Computed values

As measured, WSe2 (P63/mmc) has a band gap of 1.2 eV (2H). At the r2SCAN+rVV10 level, 2H-WSe2 shows a computed band gap of 1.13 eV.
When KTaO3 (Pm-3m) is measured, the smallest direct gap is 4.35 eV (single crystal, spectroscopic ellipsometry). According to LAK, cubic KTaO3 (space group Pm-3m, cubic) has a computed smallest direct gap of 3.484 eV.
In the lab, InAs (F-43m) shows a Young's modulus of 76 GPa (polycrystal). In the lab, InAs (zincblende, F-43m) shows a shear modulus of 31.4 GPa (isotropic polycrystal average). According to DFT-PBEsol, InAs (space group P42/mnm) has a shear modulus (Hill average) of 18.53 GPa, a Young's modulus (Hill average) of 49.57 GPa, an elastic constant C11 of 67.17 GPa, an elastic constant C12 of 41.68 GPa, an elastic constant C13 of 36.61 GPa and an elastic constant C33 of 96.60 GPa.
At the DFT-PBEsol level, monoclinic Cu2Sc2S3Te (space group C2, monoclinic) shows a hole mass (harmonic mean over directions) of 0.296 m_e, a shear modulus (Hill average) of 36.01 GPa, a Young's modulus (Hill average) of 93.47 GPa, a highest zone-centre vibration of the computed cell of 377.6 cm⁻¹, a Poisson's ratio (Hill average) of 0.298 and a longitudinal speed of sound in a polycrystal of 5.101 km/s.
According to PET-OMAD-S+D3(BJ) (machine-learned potential), rhombohedral InGaZnO4 (space group R3m, rhombohedral) (uniaxial [0001] strain of -2%) has an energy relative to the unstrained cell of 2.576 meV/atom and a uniaxial stress, positive in tension of -3.551 GPa.
According to DFT-HSE06, PtAg2In (space group I-4m2) has a formation energy of -0.26 eV per atom.
According to DFT-PBEsol, Nb3TaMo4 (space group P4/mmm) (remark: without LO-TO splitting) has a highest zone-center phonon of 261 cm⁻¹.
At the DFT-r2SCAN level, monoclinic Mg2Cd2STe3 (space group Cm, monoclinic) (under 1.5 GPa) shows a lattice constant a of 14.70 Å, a lattice constant b of 4.423 Å, a lattice constant c of 7.640 Å, a density of 4.679 g/cm³, a mean distance to the nearest neighbour of 2.631 Å and a shortest distance from Mg to its first shell of neighbours of 2.507 Å.
According to optB88-vdW, rhombohedral YTiN2 (space group R-3m, rhombohedral) (lattice fixed to that of YHfN2) has a density of states within about 0.2 eV of the Fermi level of 0.407 states/eV per atom and a mean Fermi velocity of 4.772 10⁵ m/s.
According to PET-OMAD-S (machine-learned potential), monoclinic AuSbO4 (space group C2/c, monoclinic) has a lowest optical phonon at the zone centre (negative if imaginary) of 88.87 cm⁻¹, a mean lattice thermal conductivity at 300 K of 11.75 W/(m K) and a mean lattice thermal conductivity at 300 K with a single isotope of each element of 11.77 W/(m K).
At the DFT-HSE06 level, CdHgZn2Se4 (space group Cm) (+1% uniaxial strain along [100]) shows a longest distance from Cd to its first shell of neighbours of 2.649 Å and a mean transverse strain of -0.322 %.
According to MVS, rhombohedral InGa3Al4P8 (space group R3m, rhombohedral) has a hole mass (harmonic mean over directions) of 0.450 m_e.